Task: estimate the PBE+D3(BJ) result for antimony tritelluride (Sb2Te3) (#166).
Answer: volume 31 Å³/atom
Experimentally, Sb2Te3 (R-3m) has a volume of 31.24 Å³/atom (diffraction).

Q: What does PET-OMAD-S (machine-learned potential) give for Ga2TeS2 (#1)?
A: The volume is 25 Å³/atom.

Q: What does MACE-MPA-0 (machine-learned potential) give for ReTaS2Te2 (#44)?
A: The volume is 23 Å³/atom.

Task: estimate the PBEsol+D3(BJ) result for RbHInBP2O9 (P-1).
Answer: volume 12 Å³/atom

Task: estimate the SevenNet-l3i5+D3(BJ) (machine-learned potential) result for Cd2P3Cl (#15).
Answer: volume 22 Å³/atom
In experiments on Cd2P3Cl (Cc), the volume is 22.13 Å³/atom (diffraction).

Task: estimate the PBE result for Al6AsP2Sb3 (#8).
Answer: volume 26 Å³/atom

Task: estimate the CHGNet 0.3.0 (machine-learned potential) result for epsilon-FeSi (P213).
Answer: volume 11 Å³/atom

Task: estimate the GFN1-xTB (tight binding) result for Ge3Sn5 (#8).
Answer: volume 30 Å³/atom

Task: estimate the PBE result for Ge3Si3N8 (#166).
Answer: volume 9 Å³/atom

Q: What does PBE give for AuNb (#221)?
A: The volume is 18 Å³/atom.

Q: What does SevenNet-0 (machine-learned potential) give for In2Pd4Ca3Sr (#1)?
A: The volume is 24 Å³/atom.

Q: What does PBEsol give for Ta2Se (#129)?
A: The volume is 19 Å³/atom.
When it is measured, the volume is 18.67 Å³/atom (diffraction).

Q: What does PBE give for ZrTiNb2B8 (Cmmm)?
A: The volume is 9 Å³/atom.

Task: estimate the PET-OMat-S (machine-learned potential) result for WGeSi (I4mm).
Answer: volume 15 Å³/atom

Q: What does MACE-MPA-0 (machine-learned potential) give for InNa3 (#139) (remark: doubtful: it relaxed to a cell whose proportions differ from the given one's by over 8%)?
A: The volume is 30 Å³/atom.

Q: What does rigid-ion Morse (force field) give for NiMnO2 (#123) (remark: not the ground state)?
A: The volume is 10 Å³/atom.

Task: estimate the r2SCAN+D3(BJ) result for WMo3S8 (Cm).
Answer: volume 18 Å³/atom

Task: estimate the MACE-MPA-0 (machine-learned potential) result for CeCu2SiGe (I4mm).
Answer: volume 17 Å³/atom

Q: What does MACE-MPA-0 (machine-learned potential) give for Zr3HfO8 (#21)?
A: The volume is 15 Å³/atom.

Task: estimate the PET-OMAD-S+D3(BJ) (machine-learned potential) result for alpha-strontium disilicide.
Answer: volume 22 Å³/atom
When SrSi2 (P4332) is measured, the volume is 23.26 Å³/atom (diffraction).

Q: What does PBEsol give for Ga2InK (#225)?
A: The volume is 23 Å³/atom.

Q: What does rev-vdW-DF2 give for SnBiSbSe4 (R3m)?
A: The volume is 28 Å³/atom.

Task: estimate the PBEsol result for Sn2SiGe3 (#44).
Answer: volume 26 Å³/atom

Task: estimate the MACE-MPA-0 (machine-learned potential) result for thallium arsenic selenide (Tl3AsSe3) (#160).
Answer: volume 32 Å³/atom
Experiment gives Tl3AsSe3 (R3m) a volume of 28.50 Å³/atom (diffraction).